Computed values

Q: What does GGA-PBEsol give for the (10-10) facet of iridium antimonide IrSb [P63/mmc]?
A: The work function is 4.78 eV.

Q: What does PBEsol ΔSCF, scaled to measurement give for N11 Si6 Y3 [P4bm]?
A: The estimated energy of Ce³⁺'s lowest 4f-5d absorption is 2.29 eV.

Task: estimate the r²SCAN result for Ge2 O6 Zr1 [C2/c].
Answer: density 4.32 g/cm³, energy above competing phases 69 meV/atom and cohesive energy 5.79 eV/atom

Task: estimate the r2SCAN+rVV10 result for the vanadium selenide VSe5 [P-1].
Answer: volume 23.9 Å³ per atom

Q: What does r2SCAN+U+rVV10 give for the mercury iron oxide HgFe2O4 [Fd-3m]?
A: The largest atomic moment is 4.00 μB, the magnetisation is 0.00 T and the lead of parallel spins over the best other order is -31 meV per magnetic atom.

Task: estimate the r²SCAN result for orthorhombic CaSnO3 (element: O, face: (0 1 0)).
Answer: energy of a vacancy of O in a face 2.82 eV

Task: estimate the r²SCAN result for Ti6Sn5 intermetallic [P63/mmc].
Answer: bulk modulus 111 GPa

Task: estimate the OFR2 result for CaAgZn intermetallic [C2/m].
Answer: volume 21.2 Å³ per atom

Q: What does r2SCAN+U give for the manganese tungsten molybdenum oxide MnW12Mo11O48 [Cmmm]?
A: The density is 8.02 g/cm³, the energy above competing phases is 11 meV/atom and the states at Fermi level is 0.05 per eV per atom.

Q: What does r²SCAN give for the (100) facet of dysprosium erbium sulfide DyEr6S8 [Fm-3m]?
A: The adsorption energy of whole H2 in r2SCAN is -0.15 eV.

Task: estimate the r2SCAN+rVV10 result for Ba2CuZn intermetallic [P63/mmc].
Answer: volume 36.9 Å³ per atom

Task: estimate the r²SCAN result for the copper scandium tin sulfide CuScSnS3 [Cmc21].
Answer: volume 20.4 Å³ per atom

Q: What does r²SCAN give for the lanthanum copper antimonide LaCu2Sb2 [Cmcm]?
A: The energy of formation is -0.61 eV per atom.

Q: What does r²SCAN give for the holmium nickel germanide HoNiGe [Pnma]?
A: The density is 9.49 g/cm³, the energy above competing phases is -42 meV/atom and the states at Fermi level is 0.53 per eV per atom.

Q: What does r²SCAN give for the manganese iron cobalt germanide Mn2Fe3Co6Ge [Immm]?
A: The largest atomic moment is 3.26 μB, the magnetisation is 2.02 T, the size of the spin polarisation at Fermi level is 99 % and the lead of parallel spins over the best other order is 152 meV per magnetic atom.

Q: What does r²SCAN give for the (110) facet of sodium vanadium oxide Na3VO4 [Pmn21]?
A: The ionization potential is 5.13 eV.